Calculated properties

Experimentally, As2O3 (P21/c) has a band gap of 4.0 eV (monoclinic). Within HSE, claudetite II (As2O3) is found to have a computed least direct gap of 5.38 eV and a computed band gap with spin-orbit coupling of 5.14 eV. Th10Pt8Sn5 in P4/mbm was studied in r²SCAN, where its volume equals 26 Å³/atom. Within HSE, Sr2CoTaO6 in Cm is found to have a computed band gap of 3.0 eV. Within r²SCAN, a neutral vacancy on the oxygen sublattice in Ba2FeWO8 in I-4 (O-rich) is found to have a formation energy of 1.6 eV. the Ca2AlSbO6(01-12) surface in R-3 was studied in r²SCAN, where its surface energy equals 1.5 J/m2. A neutral vacancy on the nitrogen sublattice in Al38VN39 in P31m (N-rich) was studied in r²SCAN, where its formation energy equals 4.8 eV. Li5Ni8Cu3Bi8 in R-3m was studied in r²SCAN+rVV10, where its volume equals 18 Å³/atom. BiInSe2 in P21/m was studied in r²SCAN+rVV10, where its magnetic moment equals 0.0 μB/atom. Within r²SCAN, Ba3Y2Ag2O5Te2 in Cmc21 is found to have a static dielectric constant of 25. AgCuTh2N2Se2 in Pccm was studied in HSE, where its magnetic moment equals 0.0 μB/atom. Within r²SCAN, TlGa12As13 in R3 is found to have a magnetic moment of 0.0 μB/atom. Within r²SCAN+rVV10, Sc25Te36 in C2/m is found to have a magnetic moment of 0.0 μB/atom. Within r²SCAN+rVV10, CsPt2Te3 in P-3m1 is found to have an energy of the cheapest swap of two unlike atoms of 2.90 eV. Within r²SCAN+rVV10, La4LuON4 in C2/m is found to have a density of 7.83 g/cm³, an energy above competing phases of 50 meV/atom, a cohesive energy of 6.37 eV/atom and a states at Fermi level of 0.17 per eV per atom. Ba3SnO5 in P4/mmm was studied in HSE, where its computed least direct gap equals 4.14 eV. Zn7Sb16TeF64 in C2/m was studied in HSE, where its computed band gap with spin-orbit coupling equals 2.73 eV. Within HSE, PbSnSb2Te2 in P3m1 (remark: without spin-orbit coupling) is found to have a computed band gap of 0.3 eV. Within r²SCAN+rVV10, LiDyO2 in Pnma is found to have an electrons' distance to the next band at their edge of 0.02 eV, a holes' least distance to the next band, among the states near their edge of 0.00 eV, a hole mass in the lightest direction of 3.32 mₑ, a hole mass in the heaviest direction of 5.52 mₑ, a distance from the holes' edge to the other spin's of 0.00 eV and a holes' distance to the next band at their edge of 0.06 eV. Within r²SCAN, of the electrons alone, at long wavelengths, Sr2YTaO6 in P21/c is found to have a birefringence of 0.010 and a refractive index of 2.009. Within r²SCAN+U, PdCrO4 in C2/c is found to have a shear modulus of 16 GPa and a Young's modulus of 41 GPa. the BaSrAl2Ge2N6(101) surface in P21 was studied in r²SCAN, where its semilocal electron affinity equals 0.17 eV and its semilocal ionisation energy equals 3.58 eV. Within HSE, Ca5Al6V4O24 in I4122 is found to have a computed band gap of 3.4 eV. Within r²SCAN+rVV10, GeSi4C5 in P63mc is found to have a formation energy of -0.2 eV/atom. (CPSF6)(C2PF6)(C2SF6)14 in P1 was studied in r²SCAN+rVV10, where its density equals 2.44 g/cm³ and its energy above competing phases equals 567 meV/atom. Within an estimate of Ce³⁺'s light (PBEsol ΔSCF and a learned potential's force constants, scaled to measurement), Cs3Y2I9 in R-3c is found to have an estimated energy of Ce³⁺'s 5d-4f emission of 2.98 eV. Li8Sr3Ca3Si4N12 in P2 was studied in an estimate of Ce³⁺'s light (PBEsol ΔSCF and a learned potential's force constants, scaled to measurement), where its estimated energy of Ce³⁺'s 5d-4f emission equals 2.15 eV. Within r²SCAN, the (010) surface of RbOH in Cmc21 is found to have a surface energy of 0.1 J/m2. the Sr(NO3)2(111) surface in Pa-3 was studied in GGA-PBEsol, where its ionization potential equals 7.6 eV. Within r²SCAN, the HfW2O6(100) surface in Pnma is found to have an ionization potential of 4.3 eV. Within r²SCAN, Hf7Rh2B11 in Pmmm is found to have a volume of 11 Å³/atom. Cr2GaGeC in P-6m2 was studied in LDA, where its bulk modulus equals 183 GPa. Ga14RhSiN16 in Cm was studied in HSE, where its computed band gap equals 2.1 eV.